V3AuCu (I4mm) by DFT (r2SCAN) (remark: doubtful) → c-axis resistivity–mean free path product 16.86 10⁻¹⁶ Ω m²
Na2BaSiSe4 (I-42m) by SCAN → electron band mass 0.44 m_e
LaYInGa (P4mm) by HISS+SOC → density of electronic states g(E) within roughly 0.2 eV on either side of the Fermi level 0.462 states/eV per atom, average Fermi velocity 5.111 10⁵ m/s
Ga4P2AsSb (P3m1), +1% uniaxial strain along [1-100] by CAM-B3LYP → strain energy 1.031 meV atom⁻¹, applied uniaxial stress (σ > 0 for tension) 1.447 GPa
K2PtTe2 (Cmc21) by DFT (r2SCAN) (remark: doubtful) → hole effective mass (harmonic mean over directions) 1.674 m_e
NaCuCdS2 (P3m1) by AM05 → mean atomic volume 19.8 A^3/atom
Zr2TiSSe5 (Cm), at 2 GPa by r2SCAN+D3(BJ) → length of lattice vector a 13.39 angstrom, b lattice parameter 3.655 angstrom, c 8.617 angstrom, crystallographic density Dx 5.349 g cm⁻³, mean NN distance 2.563 angstrom, minimum first-shell distance around S 2.422 angstrom
Y6InAgZn4 (I4/mmm) by WC → density of electronic states g(E) within roughly 0.4 eV on either side of the Fermi level 0.867 states/eV per atom
Ba2LuSbO6 (Fm-3m) by DFT (LDA) → formation energy -3.05 eV/atom
C40 CrSi2 (P6222), -1.2% uniaxial strain along [0001] by DFT (r2SCAN) → mean atomic volume 11.5 A^3/atom [measured: unstrained CrSi2 (P6422): volume = 12.02 Å³/atom (diffraction)]
ZrNi2In3 (P6/mmm) by DFT-PBEsol → formation energy -0.04 eV/atom
Ti4C2SbTe (P-6m2) by hybrid DFT (HSE06) (remark: doubtful: it includes the strain energy of another functional's geometry) → formation energy -0.83 eV/atom